Computed values

* BiGaO6Te [P312]: PBE0 E_f -1.35 eV per atom
* MgO8Zn7 [P3m1]: r2SCAN+rVV10 E_f -1.82 eV per atom
* Cu5Ga2Pd [Pbam]: r²SCAN E_f -0.19 eV per atom
* Cu6Fe2S12Si3Zn [I-4]: r²SCAN E_f -0.62 eV per atom
* RaNb2O6 [C2221]: r²SCAN E_f -3.09 eV per atom
* Mg2Nb2O7 [C2/m]: r²SCAN E_f -2.93 eV per atom
* CdGaSSb [R3m]: r²SCAN E_f -0.51 eV per atom
* Sn2Sb2Se5 [Pnma]: HSE06 E_f -0.32 eV per atom; vs experiment: Sn2Sb2Se5 (phase not stated): formation enthalpy -338.6 kJ/mol (298 K, EMF)
* ZrS3 (zirconium trisulfide) [P21/m]: r2SCAN+rVV10 E_f -1.44 eV per atom; vs experiment: formation enthalpy -619.8 kJ/mol, or -1.606 eV/atom (powder, assessed value from Chemical Thermodynamics of Zirconium)
* Na3OBr (trisodium oxybromide) [Pm-3m]: r²SCAN E_f -1.56 eV per atom
* Ga4Y [Imma]: r²SCAN E_f -0.43 eV per atom
* Ca3GaN3 [C2/m]: r²SCAN E_f -0.91 eV per atom
* La5SbTe4 [I4/mmm]: r2SCAN+rVV10 E_f -1.79 eV per atom
* ThTe2I2 [C2/m]: rev-vdW-DF2 E_f -0.99 eV per atom
* stibnite-type bismuth(III) sulfide: r2SCAN+rVV10 E_f -0.45 eV per atom; vs experiment: formation enthalpy -143.1 kJ/mol (orthorhombic, 298 K)
* AlCu4 [P213]: r²SCAN E_f -0.12 eV per atom
* AgAl4 [R-3m]: r²SCAN E_f -0.01 eV per atom
* In4La [Imma]: r²SCAN E_f -0.48 eV per atom
* Zr5CoSb3 [P63/mcm]: r²SCAN E_f -0.73 eV per atom
* Ba5Bi3O11 [Amm2]: r2SCAN+rVV10 E_f -2.17 eV per atom
* AgAlS2 [P3m1]: r²SCAN E_f -0.84 eV per atom
* MnIrBr6 [R-3]: r²SCAN E_f -0.58 eV per atom
* O19Os6Sr4 [I23]: r²SCAN E_f -1.83 eV per atom
* Co2SiZn [Fm-3m]: r²SCAN E_f -0.24 eV per atom
* Cr3Te2S2 [C2/m]: r²SCAN E_f -0.73 eV per atom
* C2V3 [R-3m]: r²SCAN E_f -0.60 eV per atom
* In3Sc7 [Cmmm]: r²SCAN E_f -0.38 eV per atom
* CdC6O2N10H8 [Fdd2]: r2SCAN+rVV10 E_f -0.16 eV per atom
* Nb5O9Sr2 [P4/mmm]: PBEsol E_f -2.64 eV per atom
* Ba2F6OTi [Cc]: r²SCAN E_f -3.99 eV per atom
* BrMo3S3 [R-3]: r²SCAN E_f -0.81 eV per atom
* In5Ir2Sc4 [P2/m]: r²SCAN E_f -0.68 eV per atom